First-principles data

1. Ta$_{2}$ZrHfGe$_{2}$ [No. 107], under uniaxial strain of -1% in the [110] direction: MACE-MPA-0 (machine-learned potential) (remark: without LO-TO splitting) ω$_{max}$(Γ) 228 cm^-1
2. γ-CuTi, (100) biaxial strain, ε = -2.4%: EAM (force field) lowest Γ-point phonon frequency excluding acoustic modes (imaginary reported as negative) 159.0 cm^-1
3. In$_{5}$P$_{2}$As$_{3}$ [No. 44]: r2SCAN0 calculated E$_{g}$ 1.46 eV; vs lab value: In5P2As3 (alloy, F-43m): band gap 0.79 eV (film, 77 K, photoluminescence)
4. Rb2TlInBr4 [P2/m]: HSE06 calculated minimum vertical band gap 3.566 eV